HSE06 predicts that a neutral O vacancy defect (Vac_O) (site 2 of 2) in LuGe2TaO8 (space group I-4) (24-atom cell) has a theoretical max. energy gap near EF of 3.426 eV and a theoretical energy separation between the highest filled and lowest empty states of 3.426 eV. LDA predicts that a Sb-for-Si substitution (Sb_Si) in Heusler MnCo2Si (space group Fm-3m) (1 in 8) (remark: doubtful: the smearing may have much effect on the result) has a M_tot per cell of 40.1 Bohr magnetons. HSE06 predicts that the (11-20) surface plane of ordered In0.5Ga1.5NSb (space group R3m) (7.6 Å film) has a theoretical minimum vertical band gap of 0.519 eV. r²SCAN+SOC predicts that the (010) surface plane of Hf3Ti2TaN6 (space group C2/m) (14.0 Å film) has an electron work function of 3.20 eV. r2SCAN gives VPd (space group P4/mmm) a formation energy of -0.20 eV/atom. PBEsol predicts that the (010) surface of AgCu2GaS4 (space group Pmn21) (12.7 Å film) has a theoretical band-gap energy of 0.00 eV. r2SCAN gives Sr2TiSnO6 (space group Fm-3m) a highest Γ-point phonon frequency of the simulation cell of 835.8 cm⁻¹. PBEsol gives an Ag-for-Pt substitution (Ag_Pt) (site 2 of 2) in D024 TiPt3 (1 in 24) an average DOS within approximately ±0.4 eV of the Fermi level of 0.589 states/eV per atom. PBEsol gives a neutral Se self-interstitial (Se_i) in Hf2Se3 (space group P21/m) (30-atom cell, Se-rich) (remark: doubtful: it relaxed to a cell whose proportions differ from the given one's by over 8%) a defect formation enthalpy ΔHf of 1.57 eV. PBEsol gives a Cl-for-O substitution (Cl_O) (next to 1 Ga and 1 Si) in Ca3Ga3Si2TaO14 (space group P321) (1 in 28) a ΔE_sub of 4.61 eV. PBEsol predicts that a Zr-for-Sr substitution (Zr_Sr) in SrCuAl2 (space group R-3m) (1 in 8) has a ΔE_sub of 0.62 eV. PBEsol gives Ca2ScBiO6 (space group P21/c) a Hill shear modulus of 76.04 GPa, an isotropic Young's modulus in the Voigt–Reuss–Hill (VRH) scheme of 193.4 GPa, an isotropic Poisson ratio (VRH) of 0.272, a vL (polycrystal) of 6.580 km/s and an aggregate shear-wave velocity VS of 3.684 km/s. LDA predicts that a neutral Ti-on-Zr antisite in ZrTi2GeO8 (space group C222) (72-atom cell, from the pure elements) (remark: doubtful: it includes the strain energy of another functional's geometry) has a defect formation enthalpy ΔHf of 0.96 eV. PBEsol predicts that Ta4GaC3 (space group P63/mmc) has a single-crystal elastic constant C33 of 390.7 GPa, a single-crystal elastic constant C44 of 187.1 GPa and an isotropic Poisson ratio (VRH) of 0.241. r2SCAN predicts that a neutral As-on-Sb antisite defect (As_Sb) in LaYAsSb (space group R3m) (28-atom cell, from the pure elements) has a defect formation enthalpy ΔHf of -0.63 eV. r2SCAN gives Sc3Ti2TaN6 (space group C2/m) an average DOS within approximately ±0.4 eV of the Fermi level of 0.326 states/eV per atom. PBEsol gives the (110) surface plane of α-Fe (5.9 Å film) a surface energy σ of 2.93 J/m². Experiment gives Fe (δ, Im-3m) a mean surface energy of 2.08 J/m² (at the melting point). r2SCAN gives a Si-for-C substitution (Si_C) (site 3 of 4) in HfTa5C6 (space group P4/mmm) (1 in 24) an average DOS within approximately ±0.4 eV of the Fermi level of 0.289 states/eV per atom. PBEsol predicts that PuSi (space group Pnma) has an average DOS within approximately ±0.2 eV of the Fermi level of 3.241 states/eV per atom, a DOS spin polarization near EF of 85.36 % and a maximum local spin moment of 4.932 Bohr magnetons. r²SCAN+D3(BJ) gives a sheet of Sn2TeSe6 (space group C2/m) (2 layers) an energy of cleavage of 0.31 J/m². HSE06 predicts that Ca3WO6 (space group R-3) has a cell volume per atom of 14.0 Å³/atom. Measurements on Ca3WO6 (P21/c) find a volume of 12.91 Å³/atom (diffraction). LDA gives Mg2CdZnTe4 (space group Cm) (remark: doubtful: it includes the strain energy of another functional's geometry) a formation energy of -0.59 eV/atom. r2SCAN predicts that a Mo-for-Ni substitution (Mo_Ni) in L12 MnNi3 (space group Pm-3m) (4.17% Mo) (remark: doubtful) has a unit-cell parameter a of 3.565 Å, an avg. dopant–NN distance (12 neighbors) of 2.559 Å and an atomic volume change ΔΩ/Ω0 of 1.405 %. HSE12 predicts that the (010) surface plane of ordered In0.2Ga0.6Al0.2P (space group Cm) (5.9 Å film) has an E_vac − E_VBM of 6.07 eV. PBEsol predicts that the (110) surface plane of Cr4Fe5 (space group I4/mmm) (11.8 Å film) has a net magnetic moment μ of 1.11 μ_B/atom. PBEsol predicts that the (100) surface of MoSn5 (space group I4/mcm) (7.1 Å film) has a surface energy σ of 0.84 J/m². MS-B86bl gives the (010) surface plane of TiIrGe (space group Pnma) (7.9 Å film) an E_vac − E_VBM of 4.36 eV. HISS gives a Fe-for-Ru substitution (Fe_Ru) in SrRu2GeAs (space group I4mm) (1 in 10) an average DOS within approximately ±0.4 eV of the Fermi level of 0.316 states/eV per atom. r2SCAN predicts that a Ge-for-In substitution (Ge_In) in Pt7In (space group Fm-3m) (1 in 4) has a ΔE_sub of 0.71 eV. SOGGA gives Fe9Se8 (space group Fm-3m) (remark: doubtful) an average DOS within approximately ±0.4 eV of the Fermi level of 0.885 states/eV per atom, a DOS spin polarization near EF of -50.46 % and a maximum local spin moment of 1.894 Bohr magnetons. PET-OMAD-S (machine-learned potential) predicts that RuIr4 (space group R-3m) has a lowest q = 0 optical phonon frequency ν_opt (minus sign if imaginary) of 86.13 cm⁻¹. PBEsol gives La6Sn3N2 (space group I4/mmm) a formation energy of -1.03 eV/atom.